First-principles data

Q: What does DFT-LDA give for Mo3WS8 [P-6m2]?
A: The calculated bandgap is 0.66 eV.

Q: What does SOGGA give for HgPt2Fe [P4/mmm]?
A: The lowest optical phonon frequency at Γ (imaginary shown as negative) is 66.29 cm⁻¹.

Q: What does BEEF-vdW give for Sc3CoNiPt [I4/mmm]?
A: The magnetic moment per atom is 0.09 μB per atom.

Task: estimate the vdW-DF result for Zn2Mg2Se3Te [C2].
Answer: electron effective mass m* 0.15 m₀

Q: What does DFT (PBEsol) give for BaPt2Al2 [I4/mmm]?
A: The DOS near EF (about ±0.2 eV) is 0.484 states/eV per atom, the ħω_p (directional average) is 5.187 eV, the bare in-plane plasma frequency ωp,ab is 5.725 eV, the ħω_p,c is 3.895 eV, the (ρλ)_avg over directions is 12.57 10⁻¹⁶ Ω m² and the ρλ figure of merit for basal-plane transport is 10.40 10⁻¹⁶ Ω m².

Task: estimate the HSE06 hybrid DFT result for ZnMgSi2Sb3P [P1] (uniaxial strain ∥ [001]: +1.6%).
Answer: calculated smallest direct gap 1.378 eV, E_strain 1.789 meV per atom and uniaxial stress (tension positive) 1.370 GPa

Q: What does HSEsol give for Zn2Hg2PbSe5 [I-4m2]?
A: The electron effective mass m* is 0.15 m₀.

Q: What does HSE06 hybrid DFT give for InFe2Nb [Fm-3m] (+2% isotropic strain within the (110) plane)?
A: The lowest optical phonon frequency at Γ (imaginary shown as negative) is 168.6 cm⁻¹.

Task: estimate the r2SCAN meta-GGA result for Pt10SiGe [P-1] (remark: doubtful: the cells may differ in a second way, such as a distortion that only some of them made, so their differences needn't come from the stated change).
Answer: DOS near EF (about ±0.4 eV) 0.756 states/eV per atom and maximum phonon frequency at Γ (simulation cell) 416.2 cm⁻¹

Q: What does MACE-MPA-0 (machine-learned potential) give for Mg4SiGeO8 [F-43m]?
A: The bulk elastic modulus is 158 GPa.

Task: estimate the rigid-ion Morse (force field) result for K2NiF4-type dibarium stannate (remark: without LO-TO splitting).
Answer: highest Γ-point phonon frequency 681 cm⁻¹

Task: estimate the DFT-LDA result for B4NAs3 [Pmm2].
Answer: calculated bandgap 0.16 eV

Task: estimate the revTPSS result for AlGaN2 [P4/nmm] (+1.6% isotropic strain within the (001) plane).
Answer: E_strain 5.092 meV per atom and average in-plane stress (tensile positive) 6.119 GPa

Task: estimate the r2SCAN meta-GGA result for monoclinic H2CdO2.
Answer: a-axis lattice constant 6.575 Å, unit-cell edge length b 10.22 Å, cell length c 3.428 Å, ρ_calc 4.872 g/cc, mean NN distance 1.229 Å and lattice angle β of the conventional cell 120.0 deg
As measured, H2CdO2 (Cm) has b = 10.223 Å (X-ray diffraction, on the paper's own axes) and a density of 4.81 g/cm³ (γ, monoclinic Im, powder, directly measured density, not X-ray).

Task: estimate the DFT (PBEsol) result for AlInBeSe2S2 [C2].
Answer: bulk elastic modulus 48 GPa

Q: What does PBEsol+D3(BJ) give for GaAu2BaGe [I-4m2]?
A: The DOS near EF (about ±0.2 eV) is 0.447 states/eV per atom.

Q: What does PET-OMat-S (machine-learned potential) give for ScLaS2 [R3m]?
A: The GH is 48.12 GPa, the VRH Young's modulus is 121.2 GPa, the c11 is 132.2 GPa, the c12 is 49.75 GPa, the c13 is 61.24 GPa and the c33 is 150.3 GPa.

Q: What does HISS give for RbCsHOCl [P1] (+0.75% isotropic strain within the (001) plane)?
A: The calculated smallest direct gap is 5.595 eV, the E_strain is 0.361 meV per atom and the average in-plane stress (tensile positive) is 0.272 GPa.

Q: What does rVV10 give for ZrHfSe2Te2 [C2/m] (-0.8% isotropic strain within the (100) plane)?
A: The DOS near EF (about ±0.2 eV) is 0.180 states/eV per atom, the E_strain is 1.101 meV per atom and the average in-plane stress (tensile positive) is -0.750 GPa.

Task: estimate the r2SCAN meta-GGA result for Rh3Ga [I4/mmm].
Answer: ρ_calc 11.43 g/cc, mean NN distance 2.673 Å, a-axis lattice constant 3.849 Å, cell length c 7.420 Å and mean distance d_avg of the 12 nearest atoms from the Ga site 2.689 Å

Q: What does DFT (PBEsol) give for GaBiO2S [P4mm]?
A: The θD^el is 330.1 K.

Task: estimate the DFT (PBEsol) result for post-perovskite magnesium metagermanate (+1% isotropic strain within the (100) plane).
Answer: lowest optical phonon frequency at Γ (imaginary shown as negative) 113.3 cm⁻¹, average electronic part of the relative permittivity 4.045 and polarization-averaged long-wavelength refractive index 2.011
Experimentally, unstrained MgGeO3 (phase not stated) has a refractive index of 1.741 (at 589 nm, least principal value).

Q: What does SCAN+rVV10 give for SrCaW2O8 [I-4] (remark: doubtful)?
A: The hole eff. mass (directional harmonic avg.) is 2.257 m₀.

Q: What does r2SCAN meta-GGA give for GaBP2 [P3m1] (uniaxial strain ∥ [1-100]: +1%)?
A: The strain averaged over the two transverse directions is -0.148 %.